Computed values

| compound | symmetry | case | theory | remark | result | measured |
|---|---|---|---|---|---|---|
| rhombohedral ordered In₀.₅Ga₀.₅S | R3m | - | PBEsol+D3(BJ) | - | hole mass (harmonic mean over directions) 0.268 m_e | - |
| tetragonal ordered AlSb₀.₅As₀.₅ | P4̄m2 | - | PET-OMat-S (machine-learned potential) | - | elastic constant C44 42.13 GPa | - |
| cubic ordered Sn₀.₅Ge₀.₅ | F4̄3m | at 6 GPa | PET-MAD-S 1.6 (machine-learned potential) | - | volume 26.4 Å³/atom | - |
| tetragonal Ba₂SrTi₃O₉ | P4mm | - | PBE | - | hole mass (harmonic mean over directions) 1.276 m_e | - |
| monoclinic Ge₂Bi₂Te₅ | Cm | - | PBE | - | lattice constant a 13.83 Å; lattice constant b 6.197 Å; lattice constant c 9.762 Å; density 6.607 g/cm³; mean distance to the nearest neighbour 2.877 Å; β of the conventional cell 133.8 ° | Ge2Bi2Te5 (trigonal, P-3m1): density = 7.244 g/cm³ (from X-ray cell) |
| hexagonal WMoS₂Se₂ | P6̄m2 | - | PBEsol+D3(BJ)-ATM | - | volume 17.7 Å³/atom | - |
| cubic MgCdNi₄O₈ | F4̄3m | - | LDA | - | net magnetic moment 0.25 μB/atom | - |
| tetragonal SrPd₂AsBi | I4mm | - | PET-MAD-S 1.6 (machine-learned potential) | - | formation energy -0.70 eV/atom | - |
| hexagonal ScNbB₄ | P6/mmm | - | PBEsol | - | density of states within about 0.2 eV of the Fermi level 0.158 states/eV per atom; shear modulus (Hill average) 247.0 GPa; Young's modulus (Hill average) 556.7 GPa; elastic constant C11 620.1 GPa; elastic constant C12 58.27 GPa; elastic constant C13 115.1 GPa | - |
| monoclinic HfZr₂TiO₈ | Cm | +1.5% biaxial strain in the (010) plane | r2SCAN | - | energy relative to the unstrained cell 5.862 meV/atom; mean in-plane stress, positive in tension 4.728 GPa | - |
| tetragonal WNbSi₄ | P4/mmm | - | PBEsol | - | density 7.741 g/cm³; mean distance to the nearest neighbour 2.637 Å; lattice constant a 3.226 Å; lattice constant c 8.020 Å; mean distance from the Nb site to its 10 nearest neighbours 2.668 Å | - |
| rhombohedral Ag₃Cu₃Al₂ | R3̄m | - | SevenNet-l3i5 (machine-learned potential) | - | lowest optical phonon at the zone centre (negative if imaginary) 48.45 cm⁻¹ | - |
| anti-CdCl2-type Cs2O | R-3m | -3.6% biaxial strain in the (0001) plane | PBE+D3(BJ) | - | mean electronic relative permittivity 4.670; long-wavelength refractive index (mean over directions) 2.161 | - |
| monoclinic NaLiMn₂O₄ | P2/m | - | MACE-MPA-0 (machine-learned potential) | - | volume 10.7 Å³/atom | - |
| VMn2AlO6 | R3 | - | MACE-MPA-0 (machine-learned potential) | not the ground state | volume 10.5 Å³/atom | - |
| beta-InSe | P6₃/mmc | +1.6% biaxial strain in the (0001) plane | r2SCAN+D4 | - | volume 30.6 Å³/atom | - |
| hcp Cu | - | - | GFN1-xTB (tight binding) | - | volume 14.0 Å³/atom | Cu (Fm-3m): volume = 11.58 Å³/atom (diffraction) |
| trigonal Ga₃AlN₂As₂ | P3m1 | - | PET-MAD-S 1.6 (machine-learned potential) | - | volume 16.4 Å³/atom | - |
| rhombohedral Pb₂Sn₂S₃Se | R3m | - | PBE | - | volume 26.8 Å³/atom | - |
| Sc2GaN3 | P-3m1 | - | PBEsol | - | calculated smallest direct gap 1.956 eV | - |
| hexagonal ZnTe | P6₃mc | - | PBEsol | doubtful | static dielectric constant 11.0 | ZnTe (zincblende, F-43m): static permittivity = 10.38 |
| hexagonal Rb₅AgSe₃ | P6̄2m | - | PET-MAD-S 1.6 (machine-learned potential) | - | volume 40.8 Å³/atom | - |
| fluorite-type SrCl2 | Fm-3m | - | PBE | - | shear modulus (Hill average) 13.23 GPa; Young's modulus (Hill average) 35.09 GPa; elastic constant C11 66.87 GPa; elastic constant C12 17.11 GPa; elastic constant C44 8.42 GPa | shear modulus = 14.34 GPa (fluorite, 300 K, Hill average of single-crystal constants, pulse ultrasonic elastic constants), C11 = 70.2 GPa (195 K, ultrasonic pulse echo), C12 = 17.3 GPa (195 K, ultrasonic pulse echo), C44 = 9.72 GPa |
| orthorhombic Co₃NiSi₈ | Pmmm | +3% uniaxial strain along [001] | SevenNet-l3i5 (machine-learned potential) | - | energy relative to the unstrained cell 4.414 meV/atom; uniaxial stress, positive in tension 3.849 GPa | - |